First-principles data

According to GGA-PBE, Pt in Fm-3m has a volumetric mass density of 20.75 g/cm^3, an average nearest-neighbor distance of 2.805 Å, a unit cell dimension a of 3.967 Å and an avg. NN distance at the Pt site (12 neighbors) of 2.805 Å. In experiments on Pt (Fm-3m), the density is 21450 kg/m³ (cubic, 293 K) and a = 3.92 Å (fcc). According to LDA, ZnSnO2 in P4mm has a formation energy of -1.40 eV per atom. At the GGA-PBEsol level, ScPb$_{2}$PS$_{6}$ in Fm$\bar{3}$m shows a volume per atom of 20.5 Å3/atom. According to rSCAN, GaAl$_{2}$BN$_{4}$ in Pm has a harmonic mean of the directional hole effective masses of 0.681 mₑ. According to GGA-PBE, NbAg in P4/mmm ((001)-plane biaxial strain: +3%, cell clamped out of plane) has an electronic density of states near the Fermi level (within about 0.2 eV) of 1.054 states/eV per atom and an avg. Fermi velocity v$_{F}$ of 4.987 10⁵ m/s. According to GGA-PBEsol, LaBiAl2O6 in R32 (at 7.5 GPa) has a harmonic mean of the directional hole effective masses of 1.607 mₑ. According to GGA-PBEsol, RbKAs$_{2}$F$_{12}$ in P$\bar{1}$ has a formation energy of -2.47 eV per atom. At the PET-OMAD-S (machine-learned potential) level, monoclinic hafnium(IV) oxide shows a volume per atom of 11.3 Å3/atom. Experiment gives it a volume of 11.53 Å³/atom (diffraction). At the GGA-PBE level, HfSiC$_{2}$ in P3m1 (biaxially strained by -1.5% in the (0001) plane) shows a calculated bandgap energy of 0.74 eV. At the GGA-PBE level, ScNbO4 in P-4m2 shows a calculated bandgap energy of 1.91 eV. When ScNbO4 (monoclinic wolframite-type, P2/c) is measured, the band gap is 4.8 eV (powder, UV-vis diffuse reflectance). According to MS2, ZrRuPtSi$_{2}$ in I$\bar{4}$m2 has an electronic density of states near the Fermi level (within about 0.2 eV) of 0.357 states/eV per atom. At the PET-OMat-S (machine-learned potential) level, ordered MoS$_{1.5}$Te$_{0.5}$ in P3m1 (remark: doubtful: it includes the strain energy of another functional's geometry) shows a formation energy of -0.66 eV per atom.